ordered Ge0.5Si0.5C (No. 160) by hybrid DFT (HSE06) => theoretical direct gap E_g,dir 3.672 eV
AlGa2P2Sb (No. 8), -1% biaxial strain in the (100) plane by DFT (r2SCAN) => theoretical direct gap E_g,dir 1.061 eV
Ba3Be3AsP2H3 (No. 146) by PBE0 => theoretical direct gap E_g,dir 3.338 eV
Cu2HgBr2I2 (P1) by GW (G₀W₀@r2SCAN) => theoretical direct gap E_g,dir 1.374 eV
indium monophosphide by QSGW => theoretical direct gap E_g,dir 1.548 eV [experiment: band gap 1.29 eV (zincblende, 300 K)]
ordered CdS0.6Se0.4 (No. 119) by DD-RSH-CAM => theoretical direct gap E_g,dir 2.168 eV
YScGaN3 (No. 156), +0.5% uniaxial strain along [1-100] by DFT (PBEsol) => theoretical direct gap E_g,dir 1.709 eV
ordered In0.25Ga0.75N (No. 38), -1% biaxial strain in the (001) plane by hybrid DFT (HSE06) => theoretical direct gap E_g,dir 1.974 eV [experiment: In0.25Ga0.75N (alloy, P63mc): band gap 2.55 eV (film, 105 nm, 295 K, optical transmission)]
MgCd2Zn3Te6 (No. 156) by mBEEF => theoretical direct gap E_g,dir 1.382 eV
Ge9Si5 (No. 160) by HSEsol => theoretical direct gap E_g,dir 1.233 eV
ordered RbCl0.5Br0.5 (No. 123) by r2SCANh => theoretical direct gap E_g,dir 5.783 eV
BiSbTe5 (Cm) by HSE06+D3(BJ) => theoretical direct gap E_g,dir 0.736 eV
MgSc2SeSTe2 (P1) by hybrid DFT (HSE06) => theoretical direct gap E_g,dir 2.429 eV
CaSe2 (C2/c), on the lattice of SrSe2 by vdW-DF3-opt2 => theoretical direct gap E_g,dir 0.406 eV
silver aluminium diselenide (No. 156), +0.5% uniaxial strain along [1-100] by hybrid DFT (HSE06) => theoretical direct gap E_g,dir 2.007 eV, energy relative to the unstrained structure -0.115 meV atom⁻¹, applied uniaxial stress (σ > 0 for tension) 0.366 GPa [experiment: unstrained AgAlSe2 (I-42d): band gap 2.7 eV (powder, diffuse reflectance)]
Ga2BP3 (No. 156), -2.25% biaxial strain in the (0001) plane by PBEsol+D3(BJ) => theoretical direct gap E_g,dir 1.160 eV